Simulation summary

rev-vdW-DF2 run on Sn2Ge2SSe3 in Pm, 4 + 4 superlattice finished: Ge–neighbour distance averaged over the 3 closest atoms = 2.593 Å, Sn–neighbour distance averaged over the 3 closest atoms = 2.759 Å
RPBE run on ordered AlSb₀.₅As₀.₅ in P-4m2, superlattice with 1/1 periodicity finished: conduction-band effective mass = 0.12 m_e
PBEsol run on TaVNb₂C₂N₂ in Pm, superlattice with 1/1 periodicity finished: Ta–neighbour distance averaged over the 6 closest atoms = 2.197 Å, V–neighbour distance averaged over the 6 closest atoms = 2.153 Å
PBE+D3(BJ) run on MgCdGe2As4 in I-4, 1 + 1 superlattice finished: volume per atom = 25.1 Å^3/atom
PBEsol run on PtAu in P-6m2 finished: heat of formation = 0.05 eV per atom
PET-OMAD-S+D3(BJ) (machine-learned potential) run on ScBiSe₂Te, isolated sheet, double layer, no relative rotation, tellurium above deeper-lying selenium finished: interlayer binding energy of the bilayer = 0.731 J/m2
PBEsol run on YNiCo in Imma finished: volume per atom = 14.6 Å^3/atom
PET-OMat-S (machine-learned potential) run on Zr2AlAsTe2 in P-4m2 (remark: doubtful: it relaxed to a cell whose proportions differ from the given one's by over 8%) finished: heat of formation = -0.84 eV per atom
revPBE run on In₃AlAs₂P₂ in Cm, superlattice with 2/2 periodicity finished: directionally averaged hole effective mass (harmonic mean) = 0.084 m_e
PBEsol run on MgZnCd2Te4 in P-4m2, 2 + 2 superlattice finished: volume per atom = 32.4 Å^3/atom
LDA run on Ge₂SbScSe₅, isolated sheet, two monolayers in the same orientation, selenium above selenium finished: interlayer binding energy of the bilayer = 0.118 J/m2
rVV10 run on carbon (C), isolated sheet, two monolayers in the same orientation, carbon above carbon finished: interlayer binding energy of the bilayer = 0.310 J/m2
PET-OMAD-S (machine-learned potential) run on TaSiC₂ in I-42d finished: heat of formation = 0.12 eV per atom
PBEsol run on SnSi₂ in I4₁/amd finished: bulk elastic modulus = 70 GPa
PET-MAD-S 1.6+D3(BJ) (machine-learned potential) run on ordered Ba₀.₅Sr₀.₅F₂ in P4/mmm, superlattice with 1/1 periodicity finished: Voigt–Reuss–Hill shear modulus = 32.56 GPa, VRH Young's modulus = 84.12 GPa
LDA run on Sb₂Se₂Te, isolated sheet, 180°-twisted bilayer, Se-on-Sb stacking (remark: doubtful) finished: conduction band minimum below the vacuum level = 4.53 eV
PBE run on PdPtCd4Zn2 in Pmm2, 2 + 2 superlattice finished: Pd–neighbour distance averaged over the 12 closest atoms = 2.920 Å
rev-vdW-DF2 run on GeBi₂SeTe₃, isolated sheet (remark: doubtful) finished: ionization energy = 4.77 eV
PBEsol run on calcite-type cadmium(II) carbonate finished: volume per atom = 11.5 Å^3/atom [lab value: volume 11.39 Å³/atom (diffraction)]
RPBE run on FePt₂Ni in P4/mmm finished: net magnetic moment μ = 1.20 Bohr magnetons per atom
SevenNet-0 (machine-learned potential) run on MgZnCd₂O₄ in Pmma, superlattice with 2/2 periodicity finished: heat of formation = -1.43 eV per atom
WC run on gallium(III) nitride (GaN) finished: volume per atom = 11.4 Å^3/atom [lab value: volume 11.52 Å³/atom (diffraction)]
PBEsol run on TiRuRhCo in Pmmm finished: D(E) averaged from about 0.4 eV below to about 0.4 eV above E_F = 1.153 states/eV per atom
RPBE run on NiCuIn in P3m1 (remark: doubtful: it includes the strain energy of another functional's geometry) finished: heat of formation = 0.29 eV per atom